Calculated properties

According to PET-OMAD-S (machine-learned potential), tetragonal ZnPt6Li [No. 123] has a G_H of 85.86 GPa, an isotropic Young's modulus in the Voigt–Reuss–Hill (VRH) scheme of 225.6 GPa, an elastic stiffness c11 of 280.6 GPa, an elastic stiffness c12 of 159.9 GPa, an elastic stiffness c13 of 163.8 GPa and an elastic stiffness c33 of 281.2 GPa.
At the DFT (PBE) level, Sn4SSeTe2 [P2/m] (on the lattice of Pb4SSeTe2) shows a G_H of 23.28 GPa and an isotropic Young's modulus in the Voigt–Reuss–Hill (VRH) scheme of 56.24 GPa.
According to MACE-MPA-0 (machine-learned potential), PbAl2SnO6 [P4/mmm] has a G_H of 50.91 GPa, an isotropic Young's modulus in the Voigt–Reuss–Hill (VRH) scheme of 138.6 GPa, an elastic stiffness c11 of 211.8 GPa, an elastic stiffness c12 of 163.9 GPa, an elastic stiffness c13 of 123.8 GPa and an elastic stiffness c33 of 256.8 GPa.
At the PET-OMat-S+D3(BJ) (machine-learned potential) level, Sc4InN5 [I4/mmm] shows a G_H of 138.5 GPa, an isotropic Young's modulus in the Voigt–Reuss–Hill (VRH) scheme of 336.3 GPa, an elastic stiffness c11 of 401.8 GPa, an elastic stiffness c12 of 85.12 GPa, an elastic stiffness c13 of 110.0 GPa and an elastic stiffness c33 of 350.4 GPa.
At the DFT (LDA) level, body-centered tetragonal ZnO shows a G_H of 34.55 GPa, an isotropic Young's modulus in the Voigt–Reuss–Hill (VRH) scheme of 96.20 GPa and a total energy per atom referenced to the wurtzite (B4) structure of 37.33 meV per atom. As measured, ZnO (P63mc) has a Young's modulus of 123 GPa. As measured, ZnO (wurtzite, P63mc) has a shear modulus of 45.55 GPa (single crystal, 293 K, Hill average from single-crystal constants, ultrasonic pulse).
At the SevenNet-l3i5 (machine-learned potential) level, tetragonal AgMo4 [No. 139] shows a G_H of 37.72 GPa, an isotropic Young's modulus in the Voigt–Reuss–Hill (VRH) scheme of 104.3 GPa, an elastic stiffness c11 of 205.6 GPa, an elastic stiffness c12 of 138.5 GPa, an elastic stiffness c13 of 119.5 GPa and an elastic stiffness c33 of 177.0 GPa.
According to PET-OMat-S (machine-learned potential), NiCrO3 [R3] (remark: doubtful) has a G_H of 71.62 GPa, an isotropic Young's modulus in the Voigt–Reuss–Hill (VRH) scheme of 189.7 GPa, an elastic stiffness c11 of 274.2 GPa, an elastic stiffness c12 of 141.9 GPa, an elastic stiffness c13 of 125.9 GPa and an elastic stiffness c33 of 287.5 GPa.
At the PBE+D3(BJ) level, zinc-blende GaN [No. 216] shows a G_H of 97.64 GPa, an isotropic Young's modulus in the Voigt–Reuss–Hill (VRH) scheme of 250.5 GPa, an elastic stiffness c11 of 267.0 GPa, an elastic stiffness c12 of 154.7 GPa, an elastic stiffness c44 of 141.3 GPa and a polycrystalline Poisson's ratio ν (Hill average) of 0.283. In the lab, it shows a C11 of 285 GPa (4.7 K, picosecond acoustics). In the lab, GaN (F-43m) shows a Young's modulus of 293 GPa (film, Berkovich nanoindentation), a C12 of 149 GPa (film, 515 nm, 295 K, surface Brillouin scattering) and a C44 of 157.7 GPa (film, 515 nm, 295 K, surface Brillouin scattering). In the lab, GaN (P63mc) shows a Poisson's ratio of 0.18 (single crystal, 298 K). In the lab, GaN (wurtzite, P63mc) shows a shear modulus of 121 GPa (single crystal, indentation).
At the PET-MAD-S 1.6 (machine-learned potential) level, trigonal ordered Ga0.5Al0.5N [No. 156] shows a G_H of 118.2 GPa, an isotropic Young's modulus in the Voigt–Reuss–Hill (VRH) scheme of 294.9 GPa, an elastic stiffness c11 of 369.9 GPa, an elastic stiffness c12 of 125.8 GPa, an elastic stiffness c13 of 95.10 GPa and an elastic stiffness c33 of 383.7 GPa.
According to PBE+D3(BJ), NaCl-type RbCl has a G_H of 8.22 GPa, an isotropic Young's modulus in the Voigt–Reuss–Hill (VRH) scheme of 21.16 GPa, an elastic stiffness c11 of 40.58 GPa, an elastic stiffness c12 of 4.59 GPa and an elastic stiffness c44 of 4.56 GPa. When RbCl (Fm-3m) is measured, the shear modulus is 7.63 GPa, the Young's modulus is 19 GPa (polycrystal, 298 K), the C11 is 36.1 GPa (cubic, 298 K), the C12 is 6.153 GPa (NaCl type, single crystal, 298 K) and the C44 is 4.93 GPa (NaCl structure, single crystal, 4.2 K, adiabatic).
At the revPBE level, O3-NaCoO2 [R-3m] shows a G_H of 84.60 GPa, an isotropic Young's modulus in the Voigt–Reuss–Hill (VRH) scheme of 210.4 GPa, an elastic stiffness c11 of 296.2 GPa, an elastic stiffness c12 of 86.12 GPa and an elastic stiffness c13 of 67.77 GPa.
At the SevenNet-0 (machine-learned potential) level, tetragonal AlGaMgSe4 [No. 82] shows a G_H of 17.94 GPa, an isotropic Young's modulus in the Voigt–Reuss–Hill (VRH) scheme of 45.81 GPa, an elastic stiffness c11 of 48.33 GPa, an elastic stiffness c12 of 24.50 GPa, an elastic stiffness c13 of 27.78 GPa and an elastic stiffness c33 of 51.08 GPa.
At the DFT (PBEsol) level, orthorhombic ordered GaP0.5As0.5 [No. 31] (at the lattice parameters of In2PAs) shows a G_H of 32.23 GPa, an isotropic Young's modulus in the Voigt–Reuss–Hill (VRH) scheme of 63.76 GPa, a polycrystalline Poisson's ratio ν (Hill average) of -0.011, a longitudinal sound velocity v_l (polycrystalline) of 4.094 km/s, a shear sound speed (polycrystalline) of 2.910 km/s and an elastic-constant Debye temperature T_D of 313.8 K.
According to PET-OMat-S+D3(BJ) (machine-learned potential), monoclinic ordered GeS0.25Se1.75 [No. 5] (remark: doubtful: it relaxed to a cell whose proportions differ from the given one's by over 8%) has a G_H of 15.85 GPa, an isotropic Young's modulus in the Voigt–Reuss–Hill (VRH) scheme of 38.18 GPa, a polycrystalline Poisson's ratio ν (Hill average) of 0.205, a longitudinal sound velocity v_l (polycrystalline) of 3.008 km/s, a shear sound speed (polycrystalline) of 1.833 km/s and an elastic-constant Debye temperature T_D of 204.3 K.
At the DFT (PBE) level, Al4PN3 [P-43m] (remark: doubtful) shows a G_H of 74.67 GPa, an isotropic Young's modulus in the Voigt–Reuss–Hill (VRH) scheme of 191.9 GPa, an elastic stiffness c11 of 215.6 GPa, an elastic stiffness c12 of 115.6 GPa, an elastic stiffness c44 of 97.66 GPa and a polycrystalline Poisson's ratio ν (Hill average) of 0.285.
According to MACE-MPA-0 (machine-learned potential), Ba2AlTaO6 [P4/mmm] has a G_H of 96.42 GPa, an isotropic Young's modulus in the Voigt–Reuss–Hill (VRH) scheme of 237.7 GPa, an elastic stiffness c11 of 284.6 GPa, an elastic stiffness c12 of 96.75 GPa, an elastic stiffness c13 of 100.2 GPa and an elastic stiffness c33 of 191.3 GPa.
At the PET-OMat-S (machine-learned potential) level, orthorhombic Ni3PdCo2Fe2 [No. 25] shows a G_H of 85.89 GPa, an isotropic Young's modulus in the Voigt–Reuss–Hill (VRH) scheme of 203.6 GPa, a polycrystalline Poisson's ratio ν (Hill average) of 0.185, a longitudinal sound velocity v_l (polycrystalline) of 4.928 km/s, a shear sound speed (polycrystalline) of 3.063 km/s and an elastic-constant Debye temperature T_D of 443.9 K.
According to MACE-MPA-0 (machine-learned potential), monoclinic ordered Sc0.5In0.375Ga0.125N [No. 6] has a G_H of 99.30 GPa, an isotropic Young's modulus in the Voigt–Reuss–Hill (VRH) scheme of 250.2 GPa, a polycrystalline Poisson's ratio ν (Hill average) of 0.260, a longitudinal sound velocity v_l (polycrystalline) of 7.040 km/s, a shear sound speed (polycrystalline) of 4.009 km/s and an elastic-constant Debye temperature T_D of 581.7 K.
According to PET-OMAD-S (machine-learned potential), tetragonal Cd2AsH [No. 123] has a G_H of 23.96 GPa, an isotropic Young's modulus in the Voigt–Reuss–Hill (VRH) scheme of 64.60 GPa, an elastic stiffness c11 of 103.1 GPa, an elastic stiffness c12 of 66.27 GPa, an elastic stiffness c13 of 46.05 GPa and an elastic stiffness c33 of 114.5 GPa.
At the GFN1-xTB (tight binding) level, monoclinic SnTi5C6 [No. 12] shows a G_H of 169.5 GPa and an isotropic Young's modulus in the Voigt–Reuss–Hill (VRH) scheme of 422.0 GPa.
According to PET-OMAD-S (machine-learned potential), WC-type NbN [No. 187] has a G_H of 186.9 GPa, an isotropic Young's modulus in the Voigt–Reuss–Hill (VRH) scheme of 463.3 GPa, an elastic stiffness c11 of 514.5 GPa, an elastic stiffness c12 of 173.2 GPa, an elastic stiffness c13 of 156.4 GPa and an elastic stiffness c33 of 679.1 GPa. Experimentally, NbN (hexagonal epsilon, P63/mmc) has a shear modulus of 201 GPa (ceramic, 300 K, ultrasonic measurements). Experimentally, NbN (hexagonal) has a Young's modulus of 480 GPa.
According to MACE-MPA-0 (machine-learned potential), tetragonal VNb4N5 [No. 139] has a G_H of 88.91 GPa, an isotropic Young's modulus in the Voigt–Reuss–Hill (VRH) scheme of 240.3 GPa, an elastic stiffness c11 of 387.4 GPa, an elastic stiffness c12 of 287.3 GPa, an elastic stiffness c13 of 164.8 GPa and an elastic stiffness c33 of 424.7 GPa.
At the PET-OMat-S (machine-learned potential) level, tetragonal SiSe2 [No. 122] shows a G_H of 12.70 GPa, an isotropic Young's modulus in the Voigt–Reuss–Hill (VRH) scheme of 30.99 GPa, an elastic stiffness c11 of 37.96 GPa, an elastic stiffness c12 of -2.20 GPa, an elastic stiffness c13 of 17.28 GPa and an elastic stiffness c33 of 30.77 GPa.
According to MACE-MPA-0 (machine-learned potential), monoclinic ordered Al0.5In0.5GaO3 [No. 8] has a G_H of 46.32 GPa, an isotropic Young's modulus in the Voigt–Reuss–Hill (VRH) scheme of 124.9 GPa, a polycrystalline Poisson's ratio ν (Hill average) of 0.349, a longitudinal sound velocity v_l (polycrystalline) of 6.021 km/s, a shear sound speed (polycrystalline) of 2.903 km/s and an elastic-constant Debye temperature T_D of 431.7 K.